| formula | symmetry | system | theory | result | experiment |
|---|---|---|---|---|---|
| silver ruthenium oxide (AgRuO<sub>3</sub>) | R-3c | - | r²SCAN | formation enthalpy -0.71 eV/atom | - |
| tavorite-type NaFe(SO<sub>4</sub>)F | - | - | r2SCAN+U | cell volume per atom 12.0 Å^3/atom | - |
| BaCu2GeO4 | I222 | - | HSE | calculated minimum direct band gap 2.79 eV; ρ<sub>calc</sub> 5.72 g/cm3 | - |
| potassium trichlorocadmate | Pnma | - | r²SCAN | magnetic moment 0.00 μ_B/atom | - |
| ZnRh2O4 | Fd-3m | - | r²SCAN | magnetic moment 0.00 μ_B/atom | - |
| Na4SiO4 | P42/nmc | - | r²SCAN | cell volume per atom 12.1 Å^3/atom | Na4SiO4 (P-1): volume 12.71 Å³/atom (diffraction) |
| FeWO<sub>4</sub>Cl | P4/nmm | - | r2SCAN+rVV10 | cell volume per atom 16.3 Å^3/atom | - |
| Ni3Sn-type lanthanum trialuminide | P6<sub>3</sub>/mmc | - | r²SCAN | bulk modulus B<sub>0</sub> 65 GPa | bulk modulus 63 GPa (high-pressure equation of state) |
| Cu2Cr2O7Cl2 | C2/m | element: Li | r²SCAN | average binding energy of interstitial Li 3.61 eV/atom; average lithium insertion voltage 3.61 V; volume expansion upon Li insertion -2.1 %; lithium uptake in atoms per formula unit 1; energy above the convex hull of competing phases when fully loaded with lithium 63 meV atom⁻¹ | - |
| V<sub>2</sub>O<sub>3</sub>F | Amm2 | - | r2SCANh | calculated minimum direct band gap 1.17 eV; ρ<sub>calc</sub> 4.55 g/cm3 | V2O3F (rutile, P42/mnm): density 4.57 g/cm³ (X-ray density, X-ray cell) |
| CoMnTeO<sub>6</sub> | P4<sub>2</sub>nm | - | r2SCAN+U | cell volume per atom 10.4 Å^3/atom | - |
| Mg2MnH7 | Cmme, No. 67 | - | r²SCAN | ρ<sub>calc</sub> 2.54 g/cm3; cohesive energy 2.51 eV/atom | - |
| Na<sub>4</sub>ScO<sub>2</sub>F<sub>3</sub> | R-3m | - | diffusion Monte Carlo on cohesion (with LDA's fixed nodes, against r2SCAN) | DMC correction to the cohesive energy -0.02 eV/atom | - |
| CuCr<sub>2</sub>S<sub>3</sub>Cl | R-3m | - | r²SCAN | ρ<sub>calc</sub> 3.96 g/cm3; energy relative to competing phases 19 meV atom⁻¹; cohesive energy 3.97 eV/atom | - |
| M-yttrium orthotantalate | C2/c | - | r²SCAN | bulk modulus B<sub>0</sub> 163 GPa | - |
| lithium rhodium fluoride (LiRhF<sub>4</sub>) | P2<sub>1</sub>/c | - | r2SCAN+rVV10 | formation enthalpy -2.29 eV/atom | - |
| shandite-type Ni<sub>3</sub>Tl<sub>2</sub>S<sub>2</sub> | - | - | GGA-PBEsol | magnetic moment 0.00 μ_B/atom | - |
| scandium tellurate | P4<sub>2</sub>/mnm | - | GGA-PBE | calculated minimum direct band gap 2.31 eV | - |
| AgAsSe<sub>2</sub> | R3m | - | r2SCAN+rVV10 | formation enthalpy -0.04 eV/atom | AgAsSe2 (phase not stated): formation enthalpy -54.4 kJ/mol (298 K, EMF) |
| cesium silver nickel fluoride (Cs<sub>2</sub>AgNiF<sub>6</sub>) | Pmma | - | r2SCAN+U | ρ<sub>calc</sub> 5.69 g/cm3; electronic density of states at the Fermi level N(E<sub>F</sub>) 0.047 per eV per atom | - |
| KC9 | R-3m | - | r²SCAN | formation enthalpy -0.04 eV/atom | - |
| CsBaAu<sub>3</sub> intermetallic | Pm-3m | - | r2SCAN+rVV10 | magnetic moment 0.00 μ_B/atom | - |
| LaNi3ZnAl | P2/m | - | r²SCAN | cell volume per atom 15.5 Å^3/atom | - |
| calcium iron oxide (Ca<sub>4</sub>FeO<sub>5</sub>) | C2 | - | r2SCAN+U | magnetic moment 0.00 μ_B/atom | - |